Crystal & Symmetry & Case & Method & Remark & Result & experiment \\
\hline
Cr3Si-type triniobium aluminide & - & face: (1 0 0) & r2SCAN meta-GGA & - & (100) surface energy (lowest-energy termination) 2.10 J m-2 & - \\
Na2CO3 (soda ash) & P6_3/mmc & (10-12) face & r²SCAN+rVV10 & perhaps lowered by a distortion & γ_surf 0.51 J m-2 & - \\
spinel Y2MgS4 & Fd-3m & - & r2SCAN meta-GGA & - & magnetic moment per atom 0.00 μB per atom & - \\
C2SO4F4 & P2_1/c & (011) face & r²SCAN+rVV10 & - & γ_surf 0.13 J m-2 & - \\
Sc3C4 & P4/mnc & temperature: 1600 & PET-MAD, by classical dynamics & - & linear thermal expansivity α averaged over 300–1600 K in MD with a foundation potential 10.8 ppm/°C & - \\
MgCr2S4 (magnesium thiochromite) & C2/m & - & r2SCAN meta-GGA & - & E_form -1.24 eV/atom & - \\
Ni5Pd3 & P4/mmm & - & r2SCAN meta-GGA & the magnetic order is undecided & max. atomic moment 0.90 Bohr magnetons; volume magnetization μ0M 0.54 T; unsigned degree of spin polarisation at EF 68 %; lowest energy among non-FM spin configurations, referenced to FM 2 meV per magnetic atom & - \\
Na2InAlS4 & I-4 & - & r²SCAN+rVV10 & - & modulus of rigidity 10 GPa; modulus of elasticity in tension 28 GPa & - \\
TmSb (thulium antimonide) & Fm-3m & - & r2SCAN meta-GGA & 4f moments left out & magnetic moment per atom 0.00 μB per atom & - \\
SrPt3Zn2 & P6/mmm & - & r2SCAN meta-GGA & - & modulus of rigidity 65 GPa; modulus of elasticity in tension 167 GPa & - \\
CdAlSbS & R3m & - & r2SCAN meta-GGA & - & V/N 27.3 Å^3/atom & - \\
FeCo2 & I4/mmm & - & r2SCAN meta-GGA & - & V/N 11.2 Å^3/atom & - \\
Ga2SbTe3 & Immm & - & r²SCAN+rVV10 & - & theoretical density 6.52 g/cc; decomposition energy ΔEd (compound minus competing phases) 168 meV/atom; cohesive energy 2.88 eV/atom; DOS(EF) 0.45 per eV per atom & - \\
AgAlSeS & I2_12_12_1 & - & r²SCAN+rVV10 & - & theoretical density 4.53 g/cc; cohesive energy 3.97 eV/atom & - \\
Ba2NiZn & R3m & - & r²SCAN+rVV10 & - & theoretical density 4.78 g/cc; decomposition energy ΔEd (compound minus competing phases) 43 meV/atom; cohesive energy 2.85 eV/atom; DOS(EF) 0.62 per eV per atom & - \\
wolframite indium tantalate & P2/c & - & a search for hops corrected in HSE06 (with a learned potential, which alone relaxed some or all structures) & - & copper interstitial migration energy along the most favorable pathway (HSE06) 0.424 eV & - \\
Ti3C & Immm & - & r2SCAN meta-GGA & - & magnetic moment per atom 0.00 μB per atom & - \\
wurtz-stannite Ag2CdGeS4 & - & (230) face & r²SCAN+rVV10 & perhaps lowered by a distortion & γ_surf 0.43 J m-2 & - \\
Y2Pt3In5 & Cmc2_1 & - & r2SCAN meta-GGA & - & V/N 21.5 Å^3/atom & - \\
ScRh3Si2 & P6/mmm & (30-31) surface & r2SCAN meta-GGA & perhaps lowered by a distortion & γ_surf 1.76 J m-2 & - \\
Bi4MgO9 & P2/c & - & r2SCAN meta-GGA & - & modulus of rigidity 36 GPa; modulus of elasticity in tension 96 GPa & - \\
CdZnSe2 & P-4m2 & - & HSE06 hybrid DFT & - & calculated min. direct gap 1.77 eV; theoretical density 5.37 g/cc; decomposition energy ΔEd (compound minus competing phases) 14 meV/atom & CdZnSe2 (alloy, F-43m): band gap = 2.1 eV (experimental value quoted from Adachi's 2009 compilation) \\
Al48Ge11SiO96 & C2/m & - & r2SCAN meta-GGA & - & E_form -2.98 eV/atom & - \\
KGd(CO3)F2 & Fddd & (011) face & r2SCAN meta-GGA & - & γ_surf 0.35 J m-2 & - \\
SrLa5Se8 & I-4 & - & r²SCAN+rVV10 & - & modulus of rigidity 32 GPa; modulus of elasticity in tension 84 GPa & - \\
TaGa2 & P6_3/mmc & - & r2SCAN meta-GGA & - & incompressibility 157 GPa & - \\
KCu7Ga8O16 & C2/m & (120) surface & r2SCAN meta-GGA & - & γ_surf 0.65 J m-2 & - \\
K2ZrGe2O7 & C2/c & V_O^×, O-rich & HSE06 hybrid DFT & - & E_f 3.62 eV & - \\
Mg2TeO5 & Cmcm & - & G₀W₀@r²SCAN & - & calculated difference between the direct and fundamental G0W0 band gaps without excitonic effects 0.00 eV & - \\
PtAs2 (platinum diarsenide) & Pa-3 & - & r2SCAN meta-GGA & - & calculated electronic band gap 0.36 eV & band gap = 0.8 eV (polycrystal, thermal gap, approximate, sintered sample, from 700-1000 K data, resistivity vs temperature) \\
Hf4CN3 & R-3m & - & r2SCAN meta-GGA & - & modulus of rigidity 182 GPa; modulus of elasticity in tension 445 GPa & - \\
Sc2Zr3N4 & C2/m & - & r2SCAN meta-GGA & - & modulus of rigidity 133 GPa; modulus of elasticity in tension 325 GPa & - \\